Holes in Ca5SnS6 [No. 12] was studied in r²SCAN + spin-orbit coupling, where its maximum S²σ/τ at room temperature equals 13 ×10¹⁰ W/(m K² s), its maximum S²σ/τ at 600 K equals 18 ×10¹⁰ W/(m K² s) and its maximum S²σ/τ at 900 K equals 16 ×10¹⁰ W/(m K² s). Electrons in SrMgF4 [Cmcm] was studied in r²SCAN + spin-orbit coupling, where its maximum S²σ/τ at room temperature equals 3.2 ×10¹⁰ W/(m K² s), its maximum S²σ/τ at 600 K equals 8.8 ×10¹⁰ W/(m K² s) and its maximum S²σ/τ at 900 K equals 16 ×10¹⁰ W/(m K² s). Y3AsS6 [No. 36] was studied in r2SCAN meta-GGA (remark: has imaginary modes), where its static dielectric constant κ equals 14. Sr14Sn3As12 [No. 146] was studied in r²SCAN and r²SCAN+rVV10 (remark: signs depend on the cell's orientation), where its ionic part of the EO coefficient r33 equals -2.47 pm/V, its ionic part of the EO coefficient r51 equals -0.74 pm/V, its ionic part of the EO coefficient r22 equals 0.04 pm/V, its ionic part of the EO coefficient r13 equals -1.14 pm/V, its ionic part of the EO coefficient r11 equals 0.21 pm/V and its ionic part of the EO coefficient r41 equals -0.42 pm/V. Within r²SCAN+U+rVV10, MoBr3 [No. 193] (T = 600 K) is found to have a third-order force as a percentage of the second-order force for classical thermal displacements of 27, a percentage contribution of four-phonon processes to the scattering of heat-carrying phonons of 41 and a 100 × κC/(κP + κC) of 4. Within HSE06 + spin-orbit coupling, electrons in LiYSiO4 [P21/c] is found to have a maximum S²σ/τ at room temperature of 3.1 ×10¹⁰ W/(m K² s), a maximum S²σ/τ at 600 K of 8.5 ×10¹⁰ W/(m K² s) and a maximum S²σ/τ at 900 K of 14 ×10¹⁰ W/(m K² s). brucite-type Mn(OH)2 was studied in HSE06 hybrid DFT, where its clamped-ion dielectric permittivity ε(∞) equals 2.99, its n equals 1.73, its refractive index anisotropy (Δn) equals 0.062, its reflectivity below the band gap equals 0.071 and its electronic polarizability αe equals 4.17 Å³ per formula unit. Experiment gives Mn(OH)2 (P-3m1) a refractive index of 1.723 (pyrochroite, at 589 nm) and a size of the birefringence of 0.04 (at 589 nm, optically negative). Within r2SCAN meta-GGA, Y3O2(SeO3)2Cl [Pnma] is found to have a heat capacity per unit mass at constant volume and 298 K of 0.467 J/g·K. N-type carriers in Sr3Ga2P4 [No. 15] was studied in HSE06 + spin-orbit coupling, where its Seebeck coefficient S at T = 900 K and doping concentration 1e+18 cm⁻³ equals -712 μV/K, its Seebeck coefficient S at T = 900 K and doping concentration 1e+19 cm⁻³ equals -515 μV/K, its Seebeck coefficient S at T = 900 K and doping concentration 1e+20 cm⁻³ equals -322 μV/K and its Seebeck coefficient S at T = 900 K and doping concentration 1e+21 cm⁻³ equals -150 μV/K. FeTi2O5 [No. 15] (T = 300 K) was studied in r²SCAN+U, where its frequency below which phonons contribute 50% of κL in 100 nm grains equals 98 cm-1 and its frequency below which phonons contribute 90% of κL in 100 nm grains equals 305 cm-1. Within r2SCAN meta-GGA, Nd2Fe2O3Se2 [No. 139] is found to have a mean force-constant self-term for Nd of 193 N/m, a mean force-constant self-term for Fe of 97 N/m, a mean force-constant self-term for O of 157 N/m and a mean force-constant self-term for Se of 89 N/m. Within r2SCAN meta-GGA, LiNdP4N8 [Pnma] (at 300 K) is found to have a frequency below which phonons contribute 50% of κL in 100 nm grains of 90 cm-1 and a frequency below which phonons contribute 90% of κL in 100 nm grains of 362 cm-1. Within r2SCAN meta-GGA, YZn12 [I4/mmm] is found to have an electron-phonon coupling parameter λep of 0.28, a relative contribution of the three lowest phonon branches to λ of 20 %, a superconducting Tc of 0.00 K, a Tc (anisotropic) of 0.00 K, an electronic specific heat coefficient γ including electron-phonon enhancement of 6.8 mJ/(K² mol of formula units) and a total DOS at the Fermi level (both spins) of 0.17 per eV per atom. SrIn2Se4 [No. 66] (T = 300 K) was studied in r²SCAN+rVV10, where its lattice thermal conductivity κL of an individual 100 nm crystallite along the a axis equals 1.9 W m⁻¹ K⁻¹, its b-axis κph within one 100 nm crystallite equals 1.0 W m⁻¹ K⁻¹ and its intragrain lattice thermal conductivity along c for a grain size of 100 nm equals 1.0 W m⁻¹ K⁻¹. Electrons in CaS2O3·6H2O [P-1] was studied in HSE06 + spin-orbit coupling, where its maximum S²σ/τ at room temperature equals 3.3 ×10¹⁰ W/(m K² s), its maximum S²σ/τ at 600 K equals 7.0 ×10¹⁰ W/(m K² s) and its maximum S²σ/τ at 900 K equals 8.8 ×10¹⁰ W/(m K² s). Th2Tl [No. 140] was studied in PBEsol + spin-orbit coupling, where its temperature coefficient of resistance (TCR) at room temperature equals 0.34 % per K, its electrical resistivity at 77 K equals 12 μΩ·cm, its 8 nm wire resistivity at room temperature along the best of three axes equals 51 μΩ·cm, its current-weighted MFP at room temperature equals 4.4 nm, its τ_Drude (300 K) equals 11 fs and its carrier thermal conductivity at room temperature according to the Wiedemann–Franz law equals 14 W m⁻¹ K⁻¹. Cu2GeSe3 [No. 9] was studied in r²SCAN + spin-orbit coupling (remark: The undoped crystal's own electrons and holes change the coefficient by 10 μV/K or more up to 10¹⁹ per cm³ at 300 K, up to 10²⁰ at 600 K and up to 10²⁰ at 900 K, and the second set's often at heavier doping and lower temperature too. Those values, of which some even have their sign reversed, hang on the gap, and on giving electrons and holes the same relaxation time. r2SCAN usually makes a gap too narrow. HSE06 gives these bands a gap of 0.42 eV), where its undoped Seebeck coefficient at room temperature equals -46 μV/K, its undoped Seebeck coefficient at 600 K equals -40 μV/K and its undoped Seebeck coefficient at 900 K equals -25 μV/K. Ca2ZnAsP [No. 36] was studied in r2SCAN meta-GGA (remark: signs depend on the cell's orientation), where its bare electronic contribution to r23 equals 0.35 pm/V, its bare electronic contribution to r33 equals 1.09 pm/V, its bare electronic contribution to r13 equals -0.13 pm/V, its bare electronic contribution to r51 equals -0.14 pm/V and its bare electronic contribution to r42 equals 0.35 pm/V. BaAg2SiSe2S2 [No. 5] was studied in r²SCAN + spin-orbit coupling, where its σ/τ in the direction of maximum conductivity at zero doping and T = 600 K equals 0.00011 ×10¹⁸ per Ω m s, its σ/τ in the direction of maximum conductivity at zero doping and T = 900 K equals 0.0061 ×10¹⁸ per Ω m s, its second-largest eigenvalue of the σ/τ tensor at zero doping and 600 K equals 8e-05 ×10¹⁸ per Ω m s, its second-largest eigenvalue of the σ/τ tensor at zero doping and 900 K equals 0.0046 ×10¹⁸ per Ω m s, its σ3/τ (undoped, 600 K) equals 5.1e-05 ×10¹⁸ per Ω m s and its σ3/τ (undoped, 900 K) equals 0.0030 ×10¹⁸ per Ω m s. AuScAs2O7 [C2] was studied in r2SCAN meta-GGA (remark: has imaginary modes), where its frequency of the most unstable phonon mode equals -26 cm-1, its phonon cutoff frequency equals 964 cm-1 and its highest zone-centre LO frequency equals 959 cm-1. Within PBEsol+U, Sr3ZnIrO6 [C2/c] is found to have a clamped-ion dielectric permittivity ε(∞) of 6.59, an ionic dielectric constant of 10.4, a n of 2.57, a refractive index anisotropy (Δn) of 0.612, a reflectivity below the band gap of 0.193 and an electronic polarizability αe of 22.9 Å³ per formula unit. Within r2SCAN meta-GGA, Ca5(AsO4)3F [No. 2] is found to have a static dielectric constant κ of 11. Na3UF8 [No. 139] was studied in r²SCAN+U, where its calculated bandgap energy equals 1.6 eV. MoS2 [P-6m2] was studied in r²SCAN+rVV10 (remark: without LO-TO splitting), where its top zone-centre optical mode equals 473 cm-1. In experiments on MoS2 (P63/mmc), the highest zone-centre phonon is 470 cm⁻¹ (300 K, infrared reflectivity). Within HSE06 + spin-orbit coupling, n-type carriers in MgAl2Si6O16 [No. 1] is found to have a Seebeck coefficient S at T = 600 K and doping concentration 1e+18 cm⁻³ of -501 μV/K, a Seebeck coefficient S at T = 600 K and doping concentration 1e+19 cm⁻³ of -306 μV/K and a Seebeck coefficient S at T = 600 K and doping concentration 1e+20 cm⁻³ of -130 μV/K. Within r2SCAN meta-GGA, AlSiP [No. 160] is found to have a mean force-constant self-term for Al of 177 N/m, a mean force-constant self-term for Si of 213 N/m and a mean force-constant self-term for P of 203 N/m. Mg3Si4O10(O2) [Cc] was studied in r²SCAN+rVV10 and r²SCAN, where its band center of the strongest IR absorption equals 929 cm-1, its IR intensity of the most intense mode equals 2002 km/mol, its infrared intensity sum equals 12102 km/mol and its highest infrared-active longitudinal optical mode frequency equals 1166 cm-1. PdGaTeO6 [C2/c] (at 300 K) was studied in r2SCAN meta-GGA, where its frequency below which phonons contribute 50% of κL in 100 nm grains equals 96 cm-1 and its frequency below which phonons contribute 90% of κL in 100 nm grains equals 226 cm-1. YPSe2S2 [No. 2] was studied in r²SCAN+rVV10, where its phonon cutoff frequency equals 610 cm-1, its highest zone-centre LO frequency equals 610 cm-1, its phonon band centre equals 219 cm-1, its Debye temperature from the mean phonon frequency equals 420 K, its largest phonon band gap equals 112 cm-1 and its phonon zero-point energy EZP equals 40.7 meV/atom. SnW2O8 [No. 13] was studied in r2SCAN meta-GGA, where its band center of the strongest IR absorption equals 770 cm-1, its IR intensity of the most intense mode equals 1511 km/mol, its infrared intensity sum equals 10735 km/mol and its highest infrared-active longitudinal optical mode frequency equals 977 cm-1. Within r²SCAN+U, double perovskite Ba2MnWO6 [Fm-3m] is found to have a mean force-constant self-term for Ba of 100 N/m, a mean force-constant self-term for Mn of 126 N/m, a mean force-constant self-term for W of 592 N/m and a mean force-constant self-term for O of 180 N/m. Holes in MgSnP2 [I-42d] was studied in HSE06 + spin-orbit coupling, where its maximum S²σ/τ at room temperature equals 15 ×10¹⁰ W/(m K² s), its maximum S²σ/τ at 600 K equals 46 ×10¹⁰ W/(m K² s) and its maximum S²σ/τ at 900 K equals 74 ×10¹⁰ W/(m K² s).